Calculated properties

| formula | symmetry | system | theory | remark | result | experimental value |
|---|---|---|---|---|---|---|
| TiGeSi | P2/c | (001) slab, d_slab = 8.6 Å | DFT-r2SCAN | doubtful: it includes the strain energy of another functional's geometry | surface formation energy 1.75 J m-2 | - |
| HfTiSi4 | C2/m | Al substituting for Si (next to 3 Hf, 4 Si and 1 Ti), 4.17% Al | DFT-PBE | - | lattice constant a 14.10 Å; b lattice parameter 3.631 Å; c 7.253 Å; average distance from the dopant site to its 8 nearest neighbors 2.698 Å; volume change per atom 0.407 % | - |
| ordered Sn0.625Si0.375 | P-43m | - | PET-OMat-S (machine-learned potential) | - | Voigt–Reuss–Hill shear modulus 30.52 GPa; isotropic Young's modulus in the Voigt–Reuss–Hill (VRH) scheme 75.02 GPa; maximum zone-centre vibrational frequency of the computational cell 316.8 cm⁻¹; ΔH_mix from the Fd-3m end members Si and Sn 145.4 meV per atom | - |
| YScInN3 (yttrium scandium indium nitride) | Imm2 | - | MACE-MPA-0 (machine-learned potential) | - | K0 172 GPa | - |
| PdNiSi2 | P21/m | (010) surface, 6.7 Å film | DFT-r2SCAN | - | work function 4.73 eV | - |
| TiIrSi2 (titanium iridium silicide) | P21/m | (001) slab, d_slab = 12.0 Å | r2SCAN+rVV10 | doubtful: it includes the strain energy of another functional's geometry | surface formation energy 2.15 J m-2 | - |
| Hf3ZrS4Se4 | Pm | - | PBE+D3(BJ) | - | average volume per atom 23.1 A^3/atom | - |
| WMo7N8 | Cm | neutral Mo vacancy (site 4 of 5), 32-atom cell, from the pure elements | SCAN | doubtful: it includes the strain energy of another functional's geometry | formation enthalpy 1.01 eV | - |
| Cs2Rb intermetallic | Fmmm | (010) slab, d_slab = 15.1 Å | PET-OMat-S (machine-learned potential) | - | surface formation energy 0.03 J m-2 | - |
| anatase HfO2 | I41/amd | Sc substituting for Hf, 1 in 10 | DFT-PBE | - | lattice constant a 4.018 Å; c 10.54 Å; average distance from the dopant site to its 6 nearest neighbors 2.125 Å; volume change per atom 0.255 % | - |
| KAlTi2O6 (potassium aluminum titanium oxide) | Amm2 | (110) slab, d_slab = 6.4 Å | DFT-HSE06 | - | theoretical electronic band gap 1.53 eV | - |
| ZrTi2N3 (zirconium titanium nitride) | P-3m1 | neutral Zr vacancy, supercell of 24 atoms | DFT-PBEsol | - | average outward breathing displacement of the defect's nearest neighbours 0.041 Å; largest atomic shift in the host crystal 0.086 Å | - |
| TiCrC2 | R-3m | - | DFT-PBE | doubtful | average DOS within approximately ±0.2 eV of the Fermi level 0.503 states/eV per atom; average electron speed at the Fermi level 2.772 10⁵ m/s | - |
| ZrTi2PtSi4 | Pm | Ge substituting for Si (site 1 of 4), 1 in 16 | DFT-PBEsol | - | ΔE_sub 0.64 eV | - |
| ordered GeSe0.75S0.25 | - | two-dimensional (2D) nanosheet | WC | - | CBM depth below vacuum 3.52 eV | - |
| silicon dicarbide | P-3m1 | (11-20) slab, d_slab = 7.3 Å | DFT-PBEsol | - | theoretical electronic band gap 0.00 eV | - |
| Sn2BiNbO6 | R3 | sheet, 2 layers | r2SCAN+rVV10 | - | mean nearest-neighbour (NN) spacing 2.064 Å; vertical distance between the top and bottom atoms 11.08 Å; mean interlayer spacing ⟨d⟩ 6.673 Å | - |
| zinc metastannate | R3c | Zn-site Sb, 1 out of 8 | MACE-MPA-0 (machine-learned potential) | - | ΔE_sub 2.04 eV | - |
| AgAuSSe | R3m | (11-20) slab, d_slab = 4.0 Å | rSCAN | - | theoretical electronic band gap 0.00 eV | - |
| PbHfO3 | Pbam | neutral Hf vacancy, 40-atom cell, from the pure elements | PET-OMat-S (machine-learned potential) | - | formation enthalpy 13.80 eV | - |
| GeSi3 | P3m1 | (11-20) surface, 5.8 Å film, hydrogen-capped | MACE-MPA-0 (machine-learned potential) | - | E_surf with the bulk solid and H2 molecules as reference states 0.093 J m-2 | - |
| 1T-PtSe2 | P-3m1 | sheet, 2 layers | r2SCAN+rVV10 | - | E_vac − E_VBM 5.07 eV | - |
| ordered Si1.5Ge1.5N4 | C2 | - | WC | doubtful | mh* (harmonic average over directions) 1.406 m0 | - |
| ordered InP0.75As0.25 | I212121 | - | HSEsol | - | theoretical electronic band gap 0.81 eV | - |
| ZrCoNiSi2 | I-4m2 | (100) surface, 3.7 Å film | DFT (LDA) | doubtful: it includes the strain energy of another functional's geometry | surface formation energy 2.56 J m-2 | - |
| aluminum antimonide | I-4m2 | (100) slab, d_slab = 10.9 Å | rev-vdW-DF2 | doubtful: it includes the strain energy of another functional's geometry | surface formation energy 0.56 J m-2 | - |
| zirconium carbide | Immm | - | DFT (LDA) | - | average DOS within approximately ±0.4 eV of the Fermi level 0.164 states/eV per atom | - |
| ordered HgTe0.5S0.5 | P-4m2 | - | PBE0 | - | theoretical electronic band gap 0.00 eV | - |
| B2 MnPd | - | (110) slab, d_slab = 13.0 Å | DFT-r2SCAN | not the ground state | net spin moment 2.30 μB/atom | - |
| GaAlAs2 | C2 | (100) surface, 8.1 Å film | PET-OMat-S (machine-learned potential) | - | surface formation energy 0.63 J m-2 | - |
| boron nitride | P-6m2 | two-dimensional (2D) nanosheet, 2 layers thick | PBE0@PBE | - | theoretical electronic band gap 6.39 eV | BN (P-6m2): optical gap = 6.15 eV (nanostructure, 1 layer, 4 K, deep-UV reflectance contrast) |
| NbS2Cl2 | C2/m | - | PBE+D3(BJ) | - | lattice constant a 6.202 Å; b lattice parameter 11.06 Å; c 6.575 Å; density ρ 3.593 g/cm3; mean nearest-neighbour (NN) spacing 2.327 Å; conventional unit cell angle β 110.9 ° | a = 6.278, b = 11.091, c = 6.693 Å (crystal structure determination, on the paper's own axes), density = 3.45 g/cm³ (monoclinic, X-ray density) |